NaCl-type barium sulphide, pressure: 1 GPa | PET-OMat-S (machine-learned potential) | volume 32.9 Å³/atom [measured: BaS (Fm-3m) at ambient pressure: volume = 32.58 Å³/atom (diffraction)]
HfNbTi2O8 in Cm | SevenNet-l3i5 (machine-learned potential) | formation energy -2.98 eV/atom
hematite (iron(III) oxide), biaxially strained by +1.5% in the (0001) plane | r²SCAN (remark: doubtful: the run may have ended in a false, metastable or unconverged electronic or spin state) | hole mass (harmonic mean over directions) 1.620 m_e | largest spin moment on one atom 4.012 μB [measured: unstrained Fe2O3 (hematite, R-3c): ordered moment = 4.9 μB (for Fe, bulk)]
InAuO in Cmme | GGA-PBEsol | formation energy -0.27 eV/atom
InBi in P63mc | GGA-PBEsol | calculated band gap 0.00 eV
GaAlP2 in P-4m2, +3% uniaxial strain along [100] | rev-vdW-DF2 | energy relative to the unstrained cell 7.391 meV/atom | uniaxial stress, positive in tension 3.503 GPa
CrB-type SrSi in Cmcm | r²SCAN | density of states within about 0.2 eV of the Fermi level 0.314 states/eV per atom
GaIn3Sb4 in Amm2 | GGA-PBEsol | lattice constant a 4.540 Å | lattice constant b 9.090 Å | lattice constant c 12.84 Å | density 5.649 g/cm³ | mean distance to the nearest neighbour 2.740 Å | shortest distance from Sb to its first shell of neighbours 2.683 Å
TiRuO4 in P2_1/c, [001]–[010] shear strain: +2.25% | GGA-PBEsol | magnetic moment 0.08 μB/atom
zinc blende gallium(III) nitride, biaxially strained by -0.75% in the (001) plane | HSE06@PBE | calculated smallest direct gap 2.784 eV [measured: unstrained GaN (β, F-43m): band gap = 3.23 eV (300 K, direct)]
ordered NiSi0.25Ge0.75 in Pmn2_1, uniaxial ε_[001] = +3%, ε_⊥ = 0 | WC | density of states within about 0.4 eV of the Fermi level 0.347 states/eV per atom
magnesium sulphide in P6_3mc, biaxially strained by -2.4% in the (0001) plane | PBE+D3 | energy relative to the unstrained cell 8.599 meV/atom | mean in-plane stress, positive in tension -2.537 GPa